Q: What does DFT-PBE give for HfGa8 (I4/mmm)?
A: The average volume per atom is 18.3 Å³/atom.

Task: estimate the DFT-PBEsol result for Pb2SnTiO6 (P21/c) (+1.5% biaxial strain in the (001) plane).
Answer: average volume per atom 12.9 Å³/atom

Q: What does DFT-PBEsol give for FeSbO4 (Cmmm) (+1.2% uniaxial strain along [010])?
A: The average volume per atom is 11.2 Å³/atom.

Q: What does DFT-PBEsol give for ZnO (Cmc21)?
A: The average volume per atom is 11.7 Å³/atom.
In the lab, ZnO (P63mc) shows a volume of 11.90 Å³/atom (298 K, diffraction).